Calculated properties

Q: What does r2SCAN meta-GGA give for NiSi2 (space group I4/mcm, No. 140) (+2.4% biaxial (001) strain at constant perpendicular cell length)?
A: The D(E) averaged from about 0.2 eV below to about 0.2 eV above EF is 0.291 states/eV per atom, the strain energy is 18.17 meV/atom and the average in-plane normal stress (+ tensile, − compressive) is 9.360 GPa.

Q: What does DFT (PBEsol) give for PtCoB2 (space group Pmn21)?
A: The D(E) averaged from about 0.2 eV below to about 0.2 eV above EF is 0.402 states/eV per atom.

Q: What does DFT (PBEsol) give for CoFeB2 (space group Pmc2_1, No. 26) (-2.4% (001) biaxial strain)?
A: The D(E) averaged from about 0.2 eV below to about 0.2 eV above EF is 0.552 states/eV per atom, the spin polarization near the Fermi level is -57.67 %, the maximum atom-resolved spin moment is 1.063 μ_B and the average in-plane normal stress (+ tensile, − compressive) is -12.16 GPa.

Q: What does LAK give for CrNbN (space group P4/nmm, No. 129) (+2.4% biaxial (001) strain at constant perpendicular cell length)?
A: The D(E) averaged from about 0.2 eV below to about 0.2 eV above EF is 0.417 states/eV per atom.

Q: What does DFT (PBE) give for Cd2Cu3Co3N2 (space group P-4m2, No. 115) (+2.4% biaxial (001) strain at constant perpendicular cell length)?
A: The D(E) averaged from about 0.2 eV below to about 0.2 eV above EF is 0.496 states/eV per atom, the spin polarization near the Fermi level is -48.52 %, the maximum atom-resolved spin moment is 1.057 μ_B, the strain energy is 14.66 meV/atom and the average in-plane normal stress (+ tensile, − compressive) is 7.707 GPa.

Q: What does DFT (PBE) give for BiCd2 (space group P6_3/mmc, No. 194) (in the In2Bi lattice) (remark: doubtful)?
A: The D(E) averaged from about 0.2 eV below to about 0.2 eV above EF is 0.534 states/eV per atom.

Experimentally, unstrained SnMnCu2S4 (I-42m) has an ordered moment of 4.28 μB (single crystal, for Mn, 2 K, single-crystal neutron diffraction).
Task: estimate the DFT (PBEsol) result for stannite SnMnCu2S4 (space group I-42m, No. 121) (+3% biaxial (110) strain at constant perpendicular cell length).
Answer: D(E) averaged from about 0.2 eV below to about 0.2 eV above EF 0.128 states/eV per atom, spin polarization near the Fermi level 18.88 %, maximum atom-resolved spin moment 4.099 μ_B and average in-plane normal stress (+ tensile, − compressive) 4.502 GPa

Task: estimate the DFT (PBE) result for CrGaF5 (space group Immm) (+4.5% biaxial strain in the (010) plane).
Answer: D(E) averaged from about 0.2 eV below to about 0.2 eV above EF 0.166 states/eV per atom, spin polarization near the Fermi level 100 % and maximum atom-resolved spin moment 3.753 μ_B